Computed values

Within DFT (PBEsol), SnZrTiWS8 (P-1, triclinic) is found to have an atomic volume of 21.2 Å^3/atom.

Within DFT (PBEsol), TlCuSSe (I2_12_12_1, orthorhombic) is found to have an atomic volume of 23.4 Å^3/atom.

Within DFT (PBEsol), Ca2Zr3O8 (C2/m) is found to have an atomic volume of 14.1 Å^3/atom.

Within r2SCAN+SOC, YPd3Au2 (Cmmm) is found to have an atomic volume of 18.6 Å^3/atom.

SOCl2 (P21/m) was studied in PBEsol+D3(BJ), where its atomic volume equals 22.4 Å^3/atom.

AlZnCuNi (F-43m, cubic) was studied in DFT (PBEsol), where its atomic volume equals 12.0 Å^3/atom.

CsHO (Cmc2_1, orthorhombic) was studied in DFT-LDA, where its atomic volume equals 15.9 Å^3/atom.

delta-SnAu (P6_3/mmc, hexagonal) (+1.2% biaxial strain parallel to (0001)) was studied in DFT (PBEsol), where its atomic volume equals 22.9 Å^3/atom. Experimentally, unstrained SnAu (P63/mmc) has a volume of 22.35 Å³/atom (diffraction).

Within PET-OMat-S (machine-learned potential), CdZnBa2 (P4/mmm, tetragonal) is found to have an atomic volume of 37.1 Å^3/atom.

GeSi5C6 (P-4m2, tetragonal) was studied in DFT (r2SCAN), where its atomic volume equals 10.6 Å^3/atom.

Within MACE-MPA-0 (machine-learned potential), Ni5Cr (Cmmm, orthorhombic) is found to have an atomic volume of 11.1 Å^3/atom.

Sn2LaSb (P4/mmm, tetragonal) was studied in DFT (PBEsol), where its atomic volume equals 26.7 Å^3/atom.